DFT results

Task: estimate the DFT-r2SCAN result for NaTl2NbSe4 in I-42m.
Answer: lowest Γ-point phonon frequency excluding acoustic modes (imaginary reported as negative) 24.66 cm-1, ⟨ε∞⟩ 6.901, long-wavelength index of refraction (isotropic average) 2.627 and birefringence Δn (ne − no) -0.237

Task: estimate the r2SCAN+SOC result for CdInGaSe2Te2 in C2 (at 1 GPa).
Answer: average volume per atom 30.5 Å³ per atom

Task: estimate the MS1 result for Na2Pd3O4 in Immm (remark: doubtful: the cell isn't fully relaxed).
Answer: average volume per atom 12.3 Å³ per atom

Experiment gives SnS2 (P-3m1) a thermal conductivity of 3.45 W/(m K) (nanostructure, 16 nm, in the basal plane, 295 K, microfabricated thermoelectric measurement platform).
Task: estimate the rev-vdW-DF2 result for 2H-SnS2 in P-3m1.
Answer: directionally averaged lattice thermal conductivity κL at room temperature 9.503 W/(m·K), in-plane (⊥ c) lattice thermal conductivity at room temperature 13.18 W/(m·K) and average lattice thermal conductivity of the isotopically pure crystal at room temperature 9.689 W/(m·K)

Task: estimate the OFR2 result for TiMn₂Ga in No. 225 (at the lattice parameters of WMn₂Ga) (remark: doubtful).
Answer: density of states N(E) averaged over approximately EF ± 0.2 eV 0.442 states/eV per atom, avg. Fermi velocity vF 2.101 10⁵ m/s, DOS spin polarization near EF -83.87 % and highest spin magnetic moment among all atomic sites 1.882 Bohr magnetons

Task: estimate the SCAN result for BaAgAl2Si in Imm2.
Answer: density of states N(E) averaged over approximately EF ± 0.2 eV 0.246 states/eV per atom

Q: What does DFT-PBEsol give for KGeO₆I in No. 149 (+2.4% strain along the [11̄00] axis, no transverse cell relaxation)?
A: The static dielectric constant ε0 is 7.9.

Task: estimate the rSCAN result for NiAgAl2 in Fm-3m.
Answer: ΔHf -0.25 eV per atom